DFT results

| Crystal | Symmetry | System | Theory | Remark | Result | experiment |
|---|---|---|---|---|---|---|
| strontium manganese iron oxide Sr$_{2}$MnFeO$_{6}$ | P4/mmm, tetragonal | - | PBE | - | magnetic moment 0.7 μB per atom | - |
| lead zirconium hafnium oxide Pb$_{2}$ZrHfO$_{6}$ | R3m, rhombohedral | ε_[0001] = -0.8%, uniaxial | PET-OMAD-S (machine-learned potential) | - | strain energy 0.373 meV atom⁻¹; uniaxial stress (+ tensile, − compressive) -0.942 GPa | - |
| Lu$_{2}$In$_{2}$AlGaN$_{6}$ | Pm, monoclinic | - | MACE-MPA-0+D3(BJ) (machine-learned potential) | - | Voigt–Reuss–Hill shear modulus 108.6 GPa; E$_{Hill}$ 276.9 GPa; ν$_{H}$ 0.275; longitudinal sound speed in the polycrystalline material 6.151 km s⁻¹; v$_{t}$ (polycrystal) 3.425 km s⁻¹; θ$_{D}$ from the mean sound velocity 505.0 K | - |
| W2PtGe5 | P4/mmm | - | r²SCAN | - | atomic volume 16 Å³ per atom | - |
| CsRbHfF6 | P3m1 | +3% uniaxial strain along [11-20] | HSE06@PBE | - | computed direct band gap 9.146 eV | - |
| lutetium yttrium nickel boride LuYNi$_{8}$B$_{8}$ | P$\bar{4}$m2, tetragonal | - | PBE | - | magnetic moment 0.0 μB per atom | - |
| In3GaAs2Bi2 | P-4m2 | - | MACE-MPA-0+D3(BJ) (machine-learned potential) | without LO-TO splitting | ω$_{max}$(Γ) 209 cm⁻¹ | - |
| lithium niobate (LiNbO$_{3}$) | C2/m, monoclinic | - | MACE-MPA-0+D3(BJ) (machine-learned potential) | - | atomic volume 12 Å³ per atom | LiNbO3 (R3c): volume = 10.62 Å³/atom (diffraction) |
| calcite-type gallium borate | - | -1.2% biaxial strain parallel to (0001) | r²SCAN | - | strain energy 4.461 meV atom⁻¹; average in-plane normal stress (+ tensile, − compressive) -6.649 GPa | - |
| Ba4AlFeNb2O12 | Amm2 | +3% uniaxial strain along [010] | HSE06 | - | computed band gap 1.8 eV | - |
| Ti3InN4 | Pm-3m | - | PBE | - | B$_{0}$ 237 GPa | - |
| WCu5 | P6322 | - | r²SCAN | - | atomic volume 12 Å³ per atom | - |
| MoSSe | - | sheet | r2SCAN+rVV10 | - | average two-dimensional elastic modulus E$_{2D}$ 122.6 N/m | - |
| intermetallic Nb$_{3}$Mo$_{3}$Al$_{2}$ | R32, rhombohedral | +2% biaxial strain parallel to (0001) | PBEsol | - | density of states within about 0.2 eV of the Fermi energy 0.917 states/eV per atom; strain energy 11.02 meV atom⁻¹; average in-plane normal stress (+ tensile, − compressive) 5.690 GPa | - |
| Si$_{3}$C$_{2}$Ge | P3m1, trigonal | 5 GPa | MACE-MPA-0 (machine-learned potential) | - | atomic volume 13 Å³ per atom | - |
| WSSe | P$\bar{3}$m1, trigonal | - | PBE+D3(BJ) | - | ρ$_{calc}$ 8.788 g/cm³; avg. NN distance r$_{NN}$ 2.452 Å; cell parameter a 3.214 Å; unit-cell edge length c 12.46 Å; average W-site bond length (6 nearest neighbors) 2.471 Å | - |
| hafnium tantalum niobium carbide Hf$_{6}$TaNbC$_{8}$ | C2/m, monoclinic | -1.5% biaxial strain parallel to (001) | PBEsol | - | atomic volume 12 Å³ per atom | - |
| indium gallium aluminum phosphide InGa$_{3}$Al$_{2}$P$_{6}$ | Pm, monoclinic | ε_[010] = +0.5%, uniaxial | r²SCAN | - | electron effective mass 0.31 m₀ | - |
| NiPt$_{3}$Ge$_{2}$Si$_{2}$ | Pm, monoclinic | - | vdW-DF-cx | - | density of states within about 0.2 eV of the Fermi energy 0.293 states/eV per atom | - |
| SnGeSi2O8 | Imm2 | -2% biaxial strain in the (001) plane | PBEsol | - | cell parameter a 6.040 Å; length of lattice vector b 6.189 Å; unit-cell edge length c 5.830 Å; ρ$_{calc}$ 5.723 g/cm³; avg. NN distance r$_{NN}$ 1.802 Å; shortest O–neighbor distance in the first coordination shell 1.756 Å | - |
| PbCdS2 | Amm2 | - | PBEsol | doubtful: it includes the strain energy of another functional's geometry | formation energy per atom -0.4 eV per atom | - |
| zirconium iron carbide ZrFe$_{2}$C | Fm$\bar{3}$m, cubic | - | PBE | doubtful | density of states within about 0.2 eV of the Fermi energy 0.095 states/eV per atom | - |
| lanthanum palladium oxide La$_{2}$PdO$_{4}$ | Fmmm, orthorhombic | keeping the La$_{2}$NiO$_{4}$ lattice | PBE | - | avg. NN distance r$_{NN}$ 2.071 Å; average Pd-site bond length (4 nearest neighbors) 1.944 Å | - |
| LiAg3 | Cmmm | - | PET-MAD-S 1.6 (machine-learned potential) | - | formation energy per atom -0.1 eV per atom | - |
| BaMnAsCl | Cm, monoclinic | +1.2% biaxial strain parallel to (001) | rev-vdW-DF2 | - | largest single-site spin moment (m$_{max}$) 4.038 Bohr magnetons; strain energy 1.584 meV atom⁻¹; average in-plane normal stress (+ tensile, − compressive) 0.786 GPa | - |
| cesium lead tin iodide Cs$_{2}$PbSnI$_{6}$ | P4/mmm, tetragonal | - | PET-OMAD-S (machine-learned potential) | without LO-TO splitting | ω$_{max}$(Γ) 114 cm⁻¹ | - |
| Al$_{4}$P$_{3}$As | P$\bar{4}$m2, tetragonal | +2.25% biaxial strain parallel to (001) | LDA+SOC | - | harmonic average of the effective mass of holes over crystal directions 0.291 m₀ | - |
| lonsdaleite (C) | P63/mmc | -1% biaxial strain in the (0001) plane | MACE-MPA-0 (machine-learned potential) | - | frequency of the lowest Γ-point optical mode (negative values denote imaginary frequencies) 568.5 cm⁻¹ | - |
| tungsten molybdenum selenide WMoSe$_{4}$ | Pmma, orthorhombic | -0.5% biaxial strain parallel to (001) | GFN1-xTB (tight binding) | - | atomic volume 19 Å³ per atom | - |
| lithium niobium bismuth oxide Li$_{2}$NbBiO$_{6}$ | R3, rhombohedral | - | MACE-MPA-0 (machine-learned potential) | - | Voigt–Reuss–Hill shear modulus 29.21 GPa; E$_{Hill}$ 77.55 GPa; elastic stiffness constant C$_{11}$ 158.3 GPa; elastic stiffness constant C$_{12}$ 75.32 GPa; elastic stiffness constant C$_{13}$ 26.49 GPa; elastic stiffness constant C$_{33}$ 121.4 GPa | - |
| Pt2TaSi | Pmc21 | - | PET-OMAD-S (machine-learned potential) | - | B$_{0}$ 201 GPa | - |
| bismuth aluminum oxide BiAlO$_{3}$ | R3m, rhombohedral | - | HSE06 | - | computed direct band gap 4.136 eV | - |